Simulation summary

At the optB88-vdW//rev-vdW-DF2 level, MoZn₆ (Fm3̄m) (remark: not checked against measurements) shows a formation enthalpy of -0.05 eV atom⁻¹. At the r2SCAN+rVV10//rev-vdW-DF2 level, Zr₃P (P4₂/n) (remark: not checked against measurements) shows a formation enthalpy (from solid Zr and black phosphorus) of -0.97 eV atom⁻¹. According to r2SCAN+rVV10//rev-vdW-DF2, nickelous bromide (R3̄m) (remark: not checked against measurements; open d shells are described poorly without a U) has a formation enthalpy (from solid Ni and Br₂ gas) of -0.92 eV atom⁻¹. At the rev-vdW-DF2 level, V₂B₃ (Cmcm) (remark: not checked against measurements) shows a formation enthalpy of -0.81 eV atom⁻¹. In experiments on it, the formation enthalpy is -0.71551 eV/atom (298 K). According to rev-vdW-DF2, Sc₇Cl₁₂ (R3̄) (remark: not checked against measurements; has imaginary modes; open d shells are described poorly without a U) has a formation enthalpy of -1.97 eV atom⁻¹. According to optB88-vdW//rev-vdW-DF2, Pd2B (Pnnm) (remark: not checked against measurements; counts from a falsely ferromagnetic state of an element) has a formation enthalpy of -0.24 eV atom⁻¹. At the r2SCAN+rVV10//rev-vdW-DF2 level, molybdenum(III) fluoride (R3̄c) (remark: not checked against measurements; has imaginary modes; open d shells are described poorly without a U) shows a formation enthalpy of -2.61 eV atom⁻¹. At the PBEsol on r2SCAN geometries level, TiB2 (P6/mmm) shows a formation enthalpy of -1.13 eV atom⁻¹. As measured, it has a formation enthalpy of -323.9 kJ/mol. At the r2SCAN+rVV10//rev-vdW-DF2 level, B2 nickel monoaluminide (Pm3̄m) shows a formation enthalpy of -0.67 eV atom⁻¹. As measured, it has a formation enthalpy of -117 kJ/mol. According to RPBE//rev-vdW-DF2, Ta₃O₈ (Pmma) (remark: not checked against measurements; open d shells are described poorly without a U) has a formation enthalpy of -2.49 eV atom⁻¹. According to RPBE//rev-vdW-DF2, B20 CoSi (P213) has a formation enthalpy of -0.55 eV atom⁻¹. In the lab, CoSi (P213) shows a formation enthalpy of -100 kJ/mol, or -0.52 eV/atom (298 K). At the optB88-vdW//rev-vdW-DF2 level, VZn₃ (Pm3̄m) (remark: not checked against measurements) shows a formation enthalpy of -0.05 eV atom⁻¹. According to rev-vdW-DF2, Pt7Zn12 (Pbam) (remark: not checked against measurements) has a formation enthalpy of -0.47 eV atom⁻¹. According to optB88-vdW//rev-vdW-DF2, ScZn₁₂ (I4/mmm) (remark: not checked against measurements) has a formation enthalpy of -0.13 eV atom⁻¹. At the rev-vdW-DF2 level, Pd₈Al₂₁ (I4₁/a) (remark: counts from a falsely ferromagnetic state of an element) shows a formation enthalpy of -0.56 eV atom⁻¹. According to RPBE on rescaled r2SCAN geometries, pentatitanium trisilicide (P6₃/mcm) has a formation enthalpy of -0.75 eV atom⁻¹. Experimentally, it has a formation enthalpy of -580 kJ/mol (298 K).